Computed values

GeSe2 (Pa-3) by r2SCAN => volume 21.8 Å³/atom
tetragonal yttrium copper antimonide YCuSb2 (P4/nmm) by PBEsol => volume 21.9 Å³/atom
alpha-RbN3 by r2SCANh => volume 18.6 Å³/atom
Fe6Ga (R-3m) by r2SCAN => volume 11.9 Å³/atom
CaLaMgSbO6 (P21) by r2SCANh => volume 12.2 Å³/atom
MgMnSiO4 (Imma) by r2SCAN => volume 10.2 Å³/atom
rhombohedral Al2ScCON (R-3m) by HSE06 => volume 11.1 Å³/atom
PbCu2O2 (C2/c) by r2SCAN+rVV10 => volume 14.6 Å³/atom [experimental value: volume 15.08 Å³/atom (diffraction)]
BiCdO2Br (I4mm) by r2SCAN+D4 => volume 18.9 Å³/atom
hexagonal cesium magnesium sulfide Cs6MgS4 (P6_3mc) by r2SCAN+rVV10 => volume 37.0 Å³/atom
tetragonal magnesium cadmium zinc oxide Mg30CdZnO32 (P4/mmm) by r2SCANh => volume 9.4 Å³/atom
hexagonal Co2Ge by r2SCAN => volume 11.5 Å³/atom
triclinic SnS2C2N2 (P-1) by r2SCAN+rVV10 => volume 19.4 Å³/atom [experimental value: volume 19.85 Å³/atom (diffraction)]
orthorhombic VBiO4 by r2SCAN => volume 13.3 Å³/atom [experimental value: volume 13.51 Å³/atom (diffraction)]
LaGaSn (Cmcm) by r2SCAN+rVV10 => volume 28.2 Å³/atom
hexagonal indium selenide InSe (P6_3mc) by r2SCAN+rVV10 => volume 29.5 Å³/atom
double perovskite NbLa2LiO6, spin-paired calculation by r2SCAN+U => volume 12.9 Å³/atom
monoclinic Zr4AsTe5 (C2/m) by r2SCAN => volume 27.8 Å³/atom
knorringite (Cr2Mg3Si3O12) by r2SCAN => volume 9.8 Å³/atom [experimental value: volume 9.86 Å³/atom (diffraction)]
orthorhombic strontium hafnium oxide Sr3Hf2O7 (Ccce) by r2SCAN => volume 14.5 Å³/atom
tetragonal silver copper aluminum telluride AgCuAl2Te4 (I-4) by r2SCAN => volume 29.0 Å³/atom
half-Heusler BeLiAs by r2SCANh => volume 14.3 Å³/atom [experimental value: BeLiAs (P4/nmm): volume 14.57 Å³/atom (diffraction)]
Li2EuSiTe4 (I-42m) by r2SCAN => volume 29.6 Å³/atom
orthorhombic magnesium chromium oxide MgCrO4 (Cmcm) by r2SCAN+rVV10 => volume 11.8 Å³/atom [experimental value: volume 11.78 Å³/atom (diffraction)]
cubic silver molybdenum oxide Ag2MoO4 (Fd-3m) by r2SCAN => volume 14.3 Å³/atom [experimental value: volume 14.45 Å³/atom (298 K, diffraction)]
hexagonal NaPd2In3 intermetallic (P6/mmm) by r2SCAN+rVV10 => volume 22.3 Å³/atom
monoclinic P2H (C2/m) by r2SCAN+rVV10 => volume 16.9 Å³/atom
Y4GaGe3 (Pmm2) by r2SCAN => volume 23.0 Å³/atom
monoclinic lanthanum zinc nickel oxide La2ZnNiO6 (P2_1/c), spin-paired calculation by r2SCAN+U => volume 11.5 Å³/atom
orthorhombic thulium platinum telluride Tm5Pt2Te2 (Cmcm) by HSE06 => volume 25.5 Å³/atom
monoclinic copper manganese telluride Cu4MnTe4 (C2/m) by r2SCAN+U => volume 22.8 Å³/atom
Li2CdGeS4 (Pmn21) by HSE06 => volume 21.3 Å³/atom [experimental value: volume 21.10 Å³/atom (296 K, diffraction)]